## AgSO4 in C2/c
r2SCAN results
volume: 13.5 Å³/atom

## potassium technetium fluoride (K2TcF6) in P-3m1
r2SCAN results
volume: 14.8 Å³/atom
observed: volume 14.91 Å³/atom (213 K, diffraction)

## niobium nickel boride (NbNiB2) in Pnma
r2SCAN results
volume: 9.6 Å³/atom

## Ag5As2O8 in P-4
r2SCAN results
volume: 14.9 Å³/atom

## CaHf3O6F2 in P2/c
r2SCAN+rVV10 results
volume: 11.9 Å³/atom

## barium zirconium titanium oxide (Ba2ZrTiO6) in P4/mmm
r2SCANh results
volume: 13.7 Å³/atom

## K2PdP2 in Cmcm
HSEsol results
volume: 25.8 Å³/atom
observed: volume 26.05 Å³/atom (diffraction)

## bismuth technetium oxide (Bi2TcO5) in C2/m
HSE06 results
volume: 14.9 Å³/atom